First-principles data

With DFT (PBEsol), we obtain for chlorargyrite (silver monochloride) (external pressure of 2 GPa) a hole effective mass (harmonic mean over directions) of 0.604 m₀. Calculations on Ta<sub>3</sub>SbO<sub>10</sub> (P4mm) with DFT (PBEsol) yield a formation energy per atom of -2.35 eV atom⁻¹. With DFT (LDA), we obtain for 2H-WSe2 (P63/mmc) (+1% biaxial strain in the (0001) plane) a volume per atom of 19.8 Å^3/atom. Experiment gives unstrained WSe2 (P63/mmc) a volume of 20.26 Å³/atom (diffraction). With PET-OMat-S (machine-learned potential), we obtain for InMnO<sub>3</sub> (P6<sub>3</sub>/mmc) ((0001) in-plane biaxial strain of -0.8%) (remark: not the ground state) a total energy per atom referenced to zero strain of 1.325 meV per atom and a ⟨σ<sub>∥</sub>⟩ (tension positive) of -2.204 GPa. With DFT (LDA), we obtain for a sheet of NbWS4 (+4% biaxial strain in its plane) a workfunction of 6.18 eV. Calculations on a two-dimensional structure of Ti<sub>2</sub>SSe<sub>3</sub> with DFT (PBEsol) yield a workfunction of 5.41 eV. Calculations on MnZnS<sub>2</sub> (Cm) ((010) in-plane biaxial strain of -1%) with DFT (PBEsol) yield a magnetic moment per atom of 0.00 Bohr magnetons per atom. With SevenNet-0 (machine-learned potential), we obtain for BiSbO<sub>4</sub> (bismuth antimonate) (P2<sub>1</sub>/c) a volume per atom of 15.3 Å^3/atom. As measured, BiSbO4 (C2/c) has a volume of 12.86 Å³/atom (293 K, diffraction). Calculations on GeSiO<sub>4</sub> (C2) with rSCAN yield a theoretical E<sub>g</sub> (direct) of 4.800 eV. With DFT (PBEsol), we obtain for Sc<sub>2</sub>BiO<sub>4</sub>Cl (P4/mmm) a formation energy per atom of -2.53 eV atom⁻¹. With MACE-MPA-0 (machine-learned potential), we obtain for TaHfC (P3m1) a bulk modulus of 180 GPa. Calculations on Na2MnNb2O7 (Cmcm) with PBE+U yield a unit-cell parameter a of 19.83 Å, a unit cell dimension b of 5.459 Å and a lattice parameter c of 5.732 Å. Calculations on IrCo<sub>2</sub> (P3m1) (uniaxial strain ε = -0.5% along [1-100]) with MACE-MPA-0 (machine-learned potential) yield a volume per atom of 12.4 Å^3/atom. With PET-MAD-S 1.6 (machine-learned potential), we obtain for CaCd<sub>2</sub>PSb (P3m1) a bulk modulus of 50 GPa. With DFT (r2SCAN), we obtain for Ti<sub>3</sub>NbN<sub>4</sub> (Pm-3m) an electronic density of states near the Fermi level (within about 0.2 eV) of 0.433 states/eV per atom. With DFT (PBE), we obtain for a two-dimensional structure of GeSnSe<sub>4</sub> a theoretical VBM–CBM gap of 0.32 eV. Calculations on MoWO<sub>6</sub> (P4/mmm) ((001) in-plane biaxial strain of +0.5%) with HSE06@PBE yield a theoretical E<sub>g</sub> (direct) of 1.769 eV. With DFT (PBEsol), we obtain for BaSrTa2O6 (P4/mmm) (+1.6% uniaxial strain along [100], other dimensions held) (remark: doubtful: the k-mesh, or the interpolation on it, may be too coarse) a density of states at the Fermi level of 0.236 states/eV per atom. Calculations on HfCoGa<sub>5</sub> (P4/mmm) ((001) in-plane biaxial strain of -0.5%) with DFT (PBE) yield a (001) out-of-plane strain of 0.387 %. Calculations on Cd₂AsBr (R3m, no. 160) with PBE+D3 yield a theoretical VBM–CBM gap of 0.00 eV. Calculations on MgZn<sub>5</sub>O<sub>6</sub> (P31m) with DFT (LDA) yield a theoretical VBM–CBM gap of 1.37 eV. With PBE+U, we obtain for Sr<sub>2</sub>HfZrO<sub>6</sub> (P4/m) (lattice fixed to that of Sr<sub>2</sub>HfTiO<sub>6</sub>) a hole effective mass (harmonic mean over directions) of 1.211 m₀. Calculations on a two-dimensional structure of BiSbSeTe<sub>2</sub> with DFT (PBEsol) yield a wavenumber of the lowest-lying optical phonon at the Brillouin zone centre (negative if imaginary) of 45.99 cm-1. Calculations on 6H-ZnS (P63mc) (-1.5% biaxial strain in the (0001) plane) with DFT (PBE) yield a unit-cell parameter a of 3.788 Å, a lattice parameter c of 19.04 Å, a mass density of 4.104 g/cm3, an avg. NN distance r<sub>NN</sub> of 2.336 Å, a shortest bond length from Zn to its first coordination sphere of 2.336 Å and a longest Zn–neighbour distance in the first coordination sphere of 2.354 Å. In experiments on unstrained ZnS (6H, P63mc), a = 3.82, c = 18.72 Å and the density is 4.099 g/cm³.